When Ti₂TaRu₃ (P4/mmm, No. 123) is calculated with PET-OMat-S (machine-learned potential), the volume is 15.1 Å³ per atom.
In experiments on unstrained CdTe (F-43m), the volume is 34.01 Å³/atom (diffraction). When CdTe (+3% uniaxial deformation along [001]) is calculated with PBEsol, the volume is 34.5 Å³ per atom.
In the lab, Tl (P63/mmc) at ambient pressure shows a volume of 28.04 Å³/atom (5 K, diffraction). When Tl (P6₃/mmc, No. 194) (pressurized to 1 GPa) is calculated with PBEsol, the volume is 27.8 Å³ per atom.
We ran GFN1-xTB (tight binding) on InAl₂P₂As (P3m1, No. 156) and found that its volume is 23.1 Å³ per atom.
As measured, unstrained SiO2 (P3221) has a volume of 12.56 Å³/atom (298 K, diffraction). When β-cristobalite SiO₂ (I4̄2d, No. 122) (under biaxial strain of -1.5% in the (001) plane) is calculated with non-SCC DFTB (tight binding), the volume is 13.7 Å³ per atom.
Experiment gives LiF (Fm-3m) a volume of 8.17 Å³/atom (diffraction). We ran PBE+D3(BJ) on LiF and found that its volume is 8.0 Å³ per atom.
When CaCrSe₄ (I4₁/amd, No. 141) is calculated with PBEsol, the volume is 27.1 Å³ per atom.
Experimentally, unstrained CdAs2O6 (P-31m) has a volume of 10.91 Å³/atom (293 K, diffraction). We ran LDA on CdAs₂O₆ (P3̄1m, No. 162) (+0.75% uniaxial deformation along [0001]) and found that its volume is 11.0 Å³ per atom.